Formula & Space group & Case & experimental value & Functional & Theoretical minimum direct band gap [eV] \\
\hline
RbNaHI & #99 & (1 1 0) surface, 12.3 Å thin film & - & rSCAN & 3.658 \\
CsCdBr3 & P63/mmc & (10-10) surface, 20.5 Å film & bulk CsCdBr3 (P63/mmc): optical gap = 4.1 eV (experimental value quoted from earlier work) & revPBE & 3.260 \\
AlN (aluminium nitride) & #187 & nanosheet, 3 monolayers & AlN (F-43m): smallest direct gap = 5.93 eV (film, spectroscopic ellipsometry) & rVV10 & 3.070 \\
Si$_3$N$_4$ (trisilicon tetranitride) & - & (0001)-oriented film, thickness ~7 Å, Sb replacing the outermost N atoms & - & LDA & 1.486 \\
ScSbSe$_2$Te & #160 & - & - & HSE06 & 1.049 \\
Cd2ZnS2Se & Imm2 & (010) surface, 18.2 Å film & - & PBEsol+D3(BJ) & 1.325 \\
zinc-blende CdSe & F-43m & (110) surface, 4.3 Å film & bulk CdSe (zincblende, F-43m): band gap = 1.7 eV (300 K) & RPBE & 1.948 \\
MgBe3O4 & Cm & (010) surface, 5.7 Å film & - & GGA-PBE & 4.061 \\
SnSSe & #8 & nanosheet, thickness 1 layer & - & optB88-vdW & 0.874 \\
rhombohedral molybdenum(IV) sulfide & - & nanosheet, thickness 1 layer & - & GGA-PBE & 1.785 \\
Tl$_2$ClBr & #166 & (11$\bar{2}$0) surface, 4.5 Å thin film & - & GGA-PBEsol & 3.603 \\
Si (elemental silicon) & #12 & - & Si (Fd-3m): smallest direct gap = 3.35 eV (298 K, unstrained, E0' transition at zone centre) & HSE06 & 1.135 \\
Na$_2$LiGaAs$_2$ & #64 & (1 1 0) surface, 9.2 Å thin film & - & PBE0@PBE & 2.170 \\
MgZnSe$_2$ & #156 & (11$\bar{2}$0) surface, 6.2 Å thin film & - & r²SCAN & 3.054 \\
ZnPS$_3$ & #12 & - & - & rev-vdW-DF2 & 2.374 \\
AlBN$_2$ & #156 & (11$\bar{2}$0) surface, 7.1 Å thin film & - & HSE06@PBE & 3.678 \\
Ga2PAs & R3m & - & GaP0.5As0.5 (alloy, F-43m): smallest direct gap = 2.04 eV (polycrystal, 1e+17 carriers per cm³, 300 K, electroreflectance) & r²SCAN & 1.552 \\
ZnSiN$_2$ (zinc silicon nitride) & #160 & (11$\bar{2}$0) surface, 9.2 Å thin film & - & HSE06@PBE & 2.573 \\
InS (indium(II) sulfide) & #194 & nanosheet, 3 monolayers & bulk InS (orthorhombic, Pnnm): smallest direct gap = 2.58 eV (single crystal, 10 K, optical absorption) & optB86b-vdW & 1.195 \\
wurtzite ZnS & P63mc & (11-20) surface, 5.7 Å film & bulk ZnS (2H, P63mc): band gap = 3.91 eV (2 K, gap at Gamma) & HSE06 & 4.029 \\
gamma-gallium monoselenide & #160 & nanosheet, 2 monolayers & GaSe (R3m): band gap = 2.3 eV (film, doped, 3 layers, 77 K, Scanning tunnelling spectroscopy) & PBE+D3(BJ) & 1.543 \\
GeSi$_5$ & #44 & - & - & GLLB-SC & 1.459 \\
In$_2$GaSb$_3$ & #44 & (0 1 0) surface, 13.5 Å thin film & - & GGA-PBEsol & 0.337 \\
Y$_2$ScAlN$_4$ & #160 & - & - & GGA-PBEsol & 1.053 \\
BaHgO$_2$ & #166 & (11$\bar{2}$0) surface, 8.4 Å thin film & - & PBEsol+D3(BJ) & 2.380 \\
WZ indium monophosphide & - & - & InP (P63mc): band gap = 1.42 eV (nanostructure, 300 K, photoluminescence) & HSE06@PBE & 1.306 \\
Ba$_2$LaNbO$_6$ & #12 & (0 1 0) surface, 12.3 Å thin film & - & GGA-PBE & 2.476 \\
SnGeO4 & I-4m2 & (100) surface, 5.9 Å film & - & HSE06@PBE & 3.245 \\
Pb$_2$SSe & #160 & (11$\bar{2}$0) surface, 6.3 Å thin film & bulk PbS0.5Se0.5 (alloy, Fm-3m): band gap = 0.33 eV (300 K) & LDA & 0.902 \\
HfZrO$_4$ (hafnium zirconate) & #11 & - & - & HSE06@PBE & 6.308 \\
rutile-type zirconium oxide & - & (1 0 0) surface, 4.9 Å thin film & bulk ZrO2 (monoclinic, P21/c): smallest direct gap = 5.3 eV (electron energy loss spectroscopy) & GGA-PBE & 4.322 \\
PbSbAsO6 & P312 & (11-20) surface, 10.4 Å film & - & GGA-PBE & 2.455 \\